Formula	Symmetry	Case	Method	Computed VBM–CBM gap [eV]	expt.
Ag$_{3}$Sn	Pm-3m, cubic	-	r2SCAN meta-GGA	0.0	Ag3Sn (Pmmn): band gap = 0 eV (a metal, no gap)
Mg3Zn5O8	P3m1	-	DFT (PBE)	1.2	-
PbSnO$_{2}$S	I4mm, tetragonal	-	WC	0.0	-
Li$_{2}$HfWO$_{6}$	P4/m, tetragonal	-	HSE06 hybrid DFT	3.5	-
ScInN$_{2}$	Pm, monoclinic	+3% strain along [100], no Poisson relaxation	AM05	1.3	-
SrBaHfSnO$_{6}$	P4/mmm, tetragonal	-	DFT (PBEsol)	1.9	-
In$_{5}$GaNAs$_{5}$	Cm, monoclinic	+1.5% strain along [001], no Poisson relaxation	DFT-LDA	0.0	-
CuPt-ordered GaAlAs$_{2}$	-	at p = 0.5 GPa	HSE06@PBE	1.4	-
SnPbO$_{3}$	Amm2, orthorhombic	under biaxial strain of -2.4% in the (001) plane	HSE06 hybrid DFT	3.2	unstrained SnPbO3 (Fd-3m): band gap = 2.8 eV (powder, UV-vis diffuse reflectance)
Si$_{4}$C$_{3}$Ge	P6$_{3}$mc, hexagonal	-4.5% strain along [0001], no Poisson relaxation	HSE06 hybrid DFT	0.3	-
Cs$_{3}$RbF$_{4}$	Cmmm, orthorhombic	-	DFT (PBE)	5.2	-
Mg$_{6}$ZnS$_{7}$	R-3m, rhombohedral	-	HSE06 hybrid DFT	2.9	-
GaAlSb$_{2}$	P-4m2, tetragonal	under biaxial strain of -1% in the (001) plane	RPBE	0.4	-
SiGe	P-6m2, hexagonal	uniaxially strained by +1% along [11-20]	DFT (PBEsol)	0.2	Si0.5Ge0.5 (alloy, amorphous): optical gap = 1.43 eV (film, hydrogenated a-Si,Ge:H, about 50 at.% Ge, magnetron sputtered, Tauc plot)
WMo3N4	P3m1	-1.6% biaxial strain in the (0001) plane	DFT-LDA	0.0	-
IrPtPd$_{2}$Si$_{4}$	Pm, monoclinic	-	WC	0.0	-